Simulation summary

Ge2 S1 Se1 (P2₁/m, #11), two-dimensional crystal, 1L nanosheet
functional: HSE06@PBE
computed band gap Eg: 1.97 eV
measured: bulk Ge2 S1 Se1 (alloy, Pnma): band gap 1.28 eV (optical absorption)

O1 Zn1, neutral Znᵢ, in the zinc-rich limit, using a cell of 36 atoms
functional: PET-OMat-S (machine-learned potential)
formation energy E_f: 3.68 eV

Bi1 Na3 O4 (P2/c, #13)
functional: LAK
electron band mass: 0.39 m₀

Bi1 S2 Tl1 (R3̄m, #166), (112̄0) surface plane, film 6.1 angstroms in thickness
functional: GGA-PBE
work function φ: 4.11 eV

La, (10-10) film, about 10 Å thick, with Y for the outermost La
functional: DFT-LDA
work function φ: 3.52 eV

Ba2AlSb (Amm2), (010) surface, 7.9 Å film
functional: PBE+D3(BJ)
computed band gap Eg: 0.00 eV

WMoC2 (P-3m1), (10-10) surface, 10.1 Å film
functional: revPBE
remark: doubtful: it includes the strain energy of another functional's geometry
surface formation energy: 2.15 J m⁻²

Ni2 Si2 Y1 (I4/mmm, #139)
functional: GGA-PBEsol
DOS within ~0.4 eV of EF: 0.612 states/eV per atom

C1 I1 Y1, two-dimensional crystal
functional: RPBE
work function φ: 4.32 eV

Re1 S2 Ta1 Te2 (Imm2, #44), (1 1 0) surface plane, film 15.3 angstroms in thickness
functional: GGA-PBE
remark: doubtful: it includes the strain energy of another functional's geometry
surface formation energy: 0.43 J m⁻²

delta′-Ti2N (I41/amd), (001) surface, 11.0 Å film
functional: GGA-PBE
computed band gap Eg: 0.00 eV

Al2 N1 P1 (R3m, #160)
functional: PET-OMat-S (machine-learned potential)
elastic constant C44: 54.83 GPa

Cd1 Mg1 O4 Zn2 (Pm, #6)
functional: GGA-PBEsol
volume: 12.8 Å^3/atom

alpha-LiAlO₂, (112̄0) surface plane, film 5.6 angstroms in thickness
functional: GGA-PBE
computed direct gap Eg,dir: 3.503 eV

Ge5 N8 Si1 (Pm, #6), neutral V(Ge) (site 4 of 5), 28 atoms per supercell
functional: GGA-PBEsol
mean outward displacement of first-shell atoms from the defect site: 0.062 Å
largest displacement magnitude among host-lattice atoms: 0.186 Å

Ga2AlAs3, (11-20) film, about 8 Å thick ({110} on the underlying cubic axes)
functional: HSE06@PBE
computed band gap Eg: 1.68 eV

Al1 As1 Ga2 Sb2 (P3m1, #156), (112̄0) surface plane, film 8.5 angstroms in thickness
functional: SevenNet-l3i5 (machine-learned potential)
surface formation energy: 0.44 J m⁻²

Al2 Ga1 In1 O6 (R3, #146), Cd(Ga), 1 out of 4
functional: GGA-PBEsol
computed largest gap near EF: 2.630 eV
computed HOMO-LUMO energy gap ΔEHL: 0.000 eV

Ba1 O6 Pb1 Zr2 (Pmm2, #25)
functional: revPBE
G_VRH: 63.41 GPa
modulus of elasticity (Hill average): 161.8 GPa
ν (Hill average): 0.276

SnSi2Ge3 (P3m1), (11-20) surface, 6.1 Å film, hydrogen-capped
functional: r²SCAN
ionization potential (IP): 4.83 eV

scheelite-type YVO₄
functional: PET-MAD-S 1.6 (machine-learned potential)
volume: 11.8 Å^3/atom
measured: YVO4 (I41/amd): volume 13.28 Å³/atom (diffraction)

ZrTiO4 (Pmc21), neutral Ti vacancy, 24-atom cell
functional: GGA-PBEsol
mean outward displacement of first-shell atoms from the defect site: 0.323 Å
largest displacement magnitude among host-lattice atoms: 1.130 Å

Ag1 S3 Ta1 (Cmcm, #63), Nb(Ta), 1 out of 6
functional: r2SCAN+rVV10
DOS within ~0.4 eV of EF: 0.046 states/eV per atom

B1 YN
functional: HSE06@PBE
computed largest gap near EF: 1.265 eV
computed HOMO-LUMO energy gap ΔEHL: 1.265 eV
measured: band gap 1.5 eV